Simulation summary

With r2SCAN, we obtain for chromium boride (Cr2B3) (Cmcm) a computed band gap Eg of 0.00 eV.

With HSE06, we obtain for DyAlO3 perovskite (remark: 4f levels left out) a computed band gap Eg of 7.45 eV.

With HSE06, we obtain for Si39C41 (P1) a computed band gap Eg of 3.14 eV.

With HSE06, we obtain for Ba3Ca4H12BrCl (P-6) a computed band gap Eg of 4.10 eV.

Calculations on NaSi2P3 (C2/c) with HSE06 yield a computed band gap Eg of 1.39 eV.

Calculations on Ag7Hg4AlSn3TcTe8Se8 (P1) with HSE06 yield a computed band gap Eg of 0.56 eV.

With r2SCAN+U, we obtain for iron titanium oxide (Fe13Ti7O30) (P1) a computed band gap Eg of 0.78 eV.

With HSE06, we obtain for TaTe2Cl6 (P-1) a computed band gap Eg of 1.26 eV.

When TeO3 (R-3c) is measured, the band gap is 3.25 eV (VF3-type rhombohedral (phase I, beta-TeO3), powder). Calculations on TeO3 (R-3c) with HSE06 yield a computed band gap Eg of 2.93 eV.

Calculations on LiCu2Cd2In3Se8 (Pmm2) with DD-r2SCANH with spin-orbit coupling yield a computed band gap Eg of 1.08 eV.

Calculations on barium magnesium nitride (BaMg2N2) (P-3m1) with r2SCAN+rVV10 yield a computed band gap Eg of 1.31 eV.

With r2SCAN, we obtain for barium scandium nitride (Ba3Sc2N4) (C2/c) a computed band gap Eg of 1.84 eV.

With HSE06, we obtain for Ca3Zn3Al10Te20 (P1) a computed band gap Eg of 2.30 eV.

In experiments on YZnAsO (P4/nmm), the band gap is 1.9 eV (optical). With HSE06, we obtain for YZnAsO (R-3m) a computed band gap Eg of 1.44 eV.

With r2SCAN, we obtain for CeScSb2 (Fd-3m) a computed band gap Eg of 0.00 eV.

Calculations on Cs2Rb3Sr2Ta2O8F3 (C2) with DD-RSH-CAM with spin-orbit coupling yield a computed band gap Eg of 7.76 eV.

With HSE06, we obtain for Bi4Cu2O4Te3 (I4/mmm) a computed band gap Eg of 0.16 eV.

Calculations on ThPo2 (Pnma) with r2SCAN yield a computed band gap Eg of 1.25 eV.

With G0W0 with spin-orbit coupling, we obtain for calcium aluminum arsenide (Ca3AlAs3) (Pnma) a computed band gap Eg of 1.70 eV.

Calculations on Li4Ca4Si2S5 (R-3m) with HSE06 yield a computed band gap Eg of 0.00 eV.

With HSE06, we obtain for PdHf7O16 (P1) a computed band gap Eg of 3.21 eV.

Calculations on LaAsO4 (I41/a) with r2SCAN yield a computed band gap Eg of 4.87 eV.

With r2SCAN+rVV10, we obtain for sodium carbide (NaC) (Immm) a computed band gap Eg of 0.00 eV.

With HSE06, we obtain for strontium samarium oxide (Sr21Sm2O24) (P2/m) (remark: 4f levels left out) a computed band gap Eg of 4.60 eV.